NiPt7 (space group P4/mmm), far pair by TPSS → electronic density of states near the Fermi level (within about 0.4 eV) 1.456 states/eV per atom, spin polarisation in the vicinity of the Fermi level -20.09 %, cell spin magnetic moment 5.162 μ_B, largest single-site spin moment (m_max) 0.901 μ_B
AlTaO₄ (aluminum tantalate) (space group C2/m, #12), (100) slab, 5.8 Å film by DFT-r2SCAN → mean nearest-neighbour distance 1.836 angstrom, film thickness t from the outermost nuclear positions 4.063 angstrom, smallest interatomic separation 1.784 angstrom
TaNiSi₂ (space group Pmn2₁, #31) by rev-vdW-DF2 → electronic density of states near the Fermi level (within about 0.2 eV) 0.543 states/eV per atom
Td-tungsten ditelluride by rev-vdW-DF2 → cell volume per atom 26.0 Å³/atom
1T-HfSe2 (space group P-3m1), sheet, 4 layers by PET-OMat-S+D3(BJ) (machine-learned potential) → cleavage energy Ecl 0.45 J/m2
RuCo₂NiSi₈ (space group Cmmm, #65) by vdW-DF-cx (remark: doubtful: it includes the strain energy of another functional's geometry) → formation enthalpy -0.43 eV per atom
LuTaO₄ (lutetium tantalate) (space group P2/c, #13) by DFT-r2SCAN (remark: doubtful: it includes the strain energy of another functional's geometry) → formation enthalpy -3.52 eV per atom
Ge₃Si₅ (space group R3m, #160), neutral point defect V_Ge (site 1 of 3), 32-atom cell by DFT-PBE → average outward movement of the atoms coordinating the defect site -0.159 angstrom, largest host-atom relaxation distance 0.376 angstrom
alpha-germanium telluride by DFT-PBEsol → a-axis lattice constant 4.160 angstrom, length of lattice vector c 10.47 angstrom, volumetric mass density 6.358 g cm⁻³, mean nearest-neighbour distance 2.830 angstrom, smallest interatomic separation 2.830 angstrom; vs expt.: a = 4.163 Å (powder X-ray diffraction), density = 6.29 g/cm³ (rhombohedral, low-temperature, x-ray density)
Hf₂TiS₆ (space group C2/m, #12), 2D slab, 1 layer by r2SCAN+D3(BJ) → electron effective mass m* 0.56 m_e
MgCdZnTe₃ (space group P3m1, #156), neutral point defect Zn_Mg (site 2 of 2), 48-atom cell by DFT-PBEsol → calculated largest spacing between adjacent energy levels near the Fermi level 0.967 eV, calculated ε(lowest unoccupied) − ε(highest occupied) 0.967 eV
CuGaGe2O6 (space group R3), neutral Ge vacancy (site 1 of 2), 40-atom cell by DFT (LDA) (remark: doubtful) → electronic density of states near the Fermi level (within about 0.4 eV) 0.288 states/eV per atom